DFT results

At the AM05 level, monoclinic magnesium zinc oxide MgZnO2 [Pm] (+2.25% shear strain between [001] and [010]) shows a calculated energy gap of 1.62 eV. In the lab, MgZnO2 (alloy, P63mc) shows a band gap of 4.5 eV (film).
At the RPBE level, orthorhombic chromium scandium fluoride CrScF5 [Immm] shows a calculated energy gap of 0.29 eV.